First-principles data

According to PBEsol+DMFT, trigonal NiPTe [P3m1] has a largest lasting moment of a d shell in the paramagnet of 0.042 μB, a largest instantaneous moment of a d shell of 1.022 μB and a mass enhancement of the quasiparticles of 1.086. At the r2SCAN+D3(BJ) level, trigonal rubidium palladium fluoride (Rb2PdF6) [P-3m1] (remark: doubtful) shows a hole mass (harmonic mean over directions) of 7.086 m_e. At the HISS level, trigonal Sn2Ge3C [P3m1] shows an elastic Debye temperature of 354.1 K. According to r2SCAN+rVV10, tetragonal Zr2TiPt intermetallic [P4/mmm] (in the unit cell of Zr2TiNi) has a density of states within about 0.2 eV of the Fermi level of 0.867 states/eV per atom and a mean Fermi velocity of 3.034 10⁵ m/s. According to HSE06, trigonal cadmium zinc selenide (Cd2ZnSe3) [P3m1] has a volume of 27 Å³ per atom. According to r2SCAN, beta-MoGe2 [I4/mmm] (-3.6% uniaxial strain along [100]) has a lattice constant c of 8.249 Å, a density of 9.052 g/cm³, a mean distance to the nearest neighbour of 2.668 Å, a shortest distance from Ge to its first shell of neighbours of 2.666 Å, a longest distance from Ge to its first shell of neighbours of 2.792 Å and a mean transverse strain of 0.861 %. Experimentally, unstrained MoGe2 (β, I4/mmm) has a = 3.313, c = 8.195 Å (X-ray diffraction). Experimentally, unstrained MoGe2 (β, MoSi2 type, I4/mmm) has a density of 8.91 g/cm³ (X-ray). At the DD-PBE0 level, triclinic indium aluminum gallium telluride (In2AlGaTe6) [P1] shows a calculated band gap of 1.3 eV. According to MACE-MPA-0 (machine-learned potential), TiRhAs [F-43m] (+2% uniaxial strain along [111]) has an energy relative to the unstrained cell of 2.708 meV/atom and a uniaxial stress, positive in tension of 2.519 GPa. At the PBEsol level, monoclinic cadmium tin sulfide (CdSnS2) [C2/m] (+2.4% (001) biaxial strain) shows a lowest optical phonon at the zone centre (negative if imaginary) of 51.31 cm⁻¹. According to r2SCAN, monoclinic Ba2Rh2Si3Ge3 [C2] has a mean distance from Ge to its 4 nearest neighbours of 2.653 Å and a mean distance from Si to its 4 nearest neighbours of 2.554 Å. According to optB86b-vdW, tetragonal Ta2W2Ag intermetallic [I4/mmm] has a density of states within about 0.2 eV of the Fermi level of 0.875 states/eV per atom. According to HISS, orthorhombic SnPb3STe3 [Pmm2] has a calculated band gap of 0.3 eV. At the r2SCAN level, monoclinic manganese niobium oxide (MnNb2O6) [C2/m] shows a mean electron effective mass of 1.35 electron masses. At the TASK level, Zn2Ge2P2SbAs [P1] (+2.4% biaxial strain in the (001) plane) shows a calculated band gap of 1.0 eV. According to HISS, tetragonal Ca4S3Se [P4/mmm] has a calculated band gap of 3.7 eV. At the vdW-DF3-opt1 level, monoclinic Na2CdGeSe2S2 [C2] shows a hole mass (harmonic mean over directions) of 0.776 m_e and an energy of mixing from Na2CdGeSe4 and Na2CdGeS4 in the I-42m structure of 4.100 meV/atom. According to PBEsol, tetragonal WAl intermetallic [P4/nmm] has a density of states within about 0.2 eV of the Fermi level of 0.475 states/eV per atom and a mean Fermi velocity of 4.554 10⁵ m/s. According to MACE-MPA-0 (machine-learned potential), monoclinic PbGe4O9 [C2] has a volume of 13 Å³ per atom. Measurements on it find a volume of 12.59 Å³/atom (diffraction). At the LDA level, orthorhombic Nb [Fddd] (+0.75% (010) biaxial strain) shows a density of states within about 0.2 eV of the Fermi level of 1.076 states/eV per atom, a mean Fermi velocity of 5.762 10⁵ m/s, an energy relative to the unstrained cell of 0.892 meV/atom and a mean in-plane stress, positive in tension of 1.398 GPa. According to MS1, MAX-phase Mn2GaC has a volume of 11 Å³ per atom. According to MACE-MPA-0 (machine-learned potential), Na2HfTeO6 [R-3] has a volume of 12 Å³ per atom. At the BEEF-vdW level, rhombohedral gold tin antimonide (AuSn2Sb) [R3m] shows a calculated band gap of 0.0 eV. According to LDA, hexagonal hafnium telluride (HfTe2) [P63mc] (remark: without LO-TO splitting) has a highest zone-center phonon frequency of 189 cm⁻¹. At the PET-OMAD-S (machine-learned potential) level, BiAsTe3 [P21/m] (remark: without LO-TO splitting) shows a highest zone-center phonon frequency of 189 cm⁻¹. According to r2SCAN, monoclinic magnesium gallium oxide (MgGa4O7) [C2/c] has a shortest distance from Ga to its first shell of neighbours of 1.804 Å and a longest distance from Ga to its first shell of neighbours of 1.884 Å. At the AM05 level, tetragonal SnGe2SiSe8 [P-4] (remark: doubtful: it includes the strain energy of another functional's geometry) shows a formation energy of -0.3 eV per atom. According to LDA, tetragonal MnIrCu2 intermetallic [I4/mmm] has a density of states within about 0.2 eV of the Fermi level of 0.869 states/eV per atom, a mean Fermi velocity of 2.913 10⁵ m/s, a spin polarisation near the Fermi level of 34.36 % and a largest spin moment on one atom of 3.199 μB. According to HSE06, tetragonal SrRh2B2N [I4/mmm] (external pressure of 5 GPa) (remark: without LO-TO splitting) has a highest zone-center phonon frequency of 1220 cm⁻¹. According to HSE06, hexagonal SnMoS2Se2 [P-6m2] has a mean electron effective mass of 0.56 electron masses. According to HSE06, triclinic K2InBiI5Br [P1] has a density of 3.964 g/cm³, a mean distance to the nearest neighbour of 3.131 Å, a lattice constant a of 8.501 Å, a lattice constant b of 8.542 Å, a lattice constant c of 8.819 Å and a mean distance from Br to its 4 nearest neighbours of 3.240 Å. At the r2SCAN level, tetragonal W2Ru2GeSi7 [P4mm] shows a density of states within about 0.4 eV of the Fermi level of 0.360 states/eV per atom, a spin polarisation near the Fermi level of -17.08 % and a largest spin moment on one atom of 0.164 μB. At the PBEsol level, PdNi5 [Cmmm] shows a lowest optical phonon at the zone centre (negative if imaginary) of 158.5 cm⁻¹.